Calculated properties

| formula | space group | system | lab value | theory | remark | result |
|---|---|---|---|---|---|---|
| triclinic C6H4ClNO2 | P1 | under 4 GPa | - | rVV10 | - | computed minimum direct band gap 3.068 eV |
| BaP3 | P21/c | - | - | SevenNet-0 (machine-learned potential) | - | E_f -0.71 eV per atom |
| cubic FeIr3Ga4 | Im-3m | - | - | PET-OMat-S (machine-learned potential) | - | mean atomic volume 13.8 A^3/atom |
| zinc-blende AlP | F-43m | - | band gap = 2.45 eV (300 K, indirect absorption edge) | B3LYP | - | computed E_gap 3.06 eV |
| trigonal PbZn2Se2Te | P3m1 | - | - | r2SCAN | - | E_f -0.56 eV per atom |
| orthorhombic Zr2WVS8 | Pmm2 | - | - | rev-vdW-DF2 | - | density of states within about 0.4 eV of the Fermi energy 0.538 states/eV per atom; DOS spin polarization near EF 19.86 %; maximum spin magnetic moment on a single atom 0.877 μ_B |
| tetragonal Ti8Mn3Ag | P4/mmm | - | - | HSE12s | - | density of states within about 0.4 eV of the Fermi energy 0.706 states/eV per atom |
| trigonal RbZnCrF6 | P312 | - | - | PBEsol | - | elastic stiffness c44 14.34 GPa; maximum spin magnetic moment on a single atom 2.803 μ_B; isotropic Poisson ratio (VRH) 0.324; aggregate compressional wave velocity VP 4.050 km/s; S-wave velocity of the polycrystalline material 2.068 km/s; Debye temperature derived from elastic moduli 272.5 K |
| HgZnSe2 | P63mc | - | - | Stillinger-Weber (force field) | - | elastic stiffness c44 17.46 GPa; isotropic Poisson ratio (VRH) 0.331; aggregate compressional wave velocity VP 3.572 km/s; S-wave velocity of the polycrystalline material 1.795 km/s; Debye temperature derived from elastic moduli 204.3 K |
| SiO2 | P212121 | +1% biaxial strain in the (010) plane | unstrained SiO2 (quartz, P3121): band gap = 9.0 eV (approximate) | HSE06 | - | computed E_gap 7.48 eV |
| trigonal In5GaP3Sb3 | P3m1 | +2.4% strain applied along the [0001] axis | - | r2SCAN | - | mean atomic volume 29.7 A^3/atom |
| orthorhombic Pb2GeBeTe4 | Cmmm | - | - | PET-OMat-S (machine-learned potential) | - | E_f -0.06 eV per atom |
| tetragonal Zn2HgS2Te | I-4m2 | - | - | PET-OMat-S (machine-learned potential) | without LO-TO splitting | highest optical phonon frequency at Γ 269 cm^-1 |
| trigonal Hf3ZrC2Te2 | P3m1 | - | - | PBEsol | - | bulk modulus B 154 GPa |
| orthorhombic Zn2GaGe | Pmma | - | - | HISS | - | density of states within about 0.2 eV of the Fermi energy 0.302 states/eV per atom |
| tetragonal Zr2FeIr | P4/mmm | - | - | PBEsol | - | density of states within about 0.2 eV of the Fermi energy 0.616 states/eV per atom; Fermi velocity averaged over the Fermi surface 5.337 10⁵ m/s; DOS spin polarization near EF 32.78 %; GH 56.47 GPa; E_VRH 153.7 GPa; elastic stiffness c11 251.1 GPa |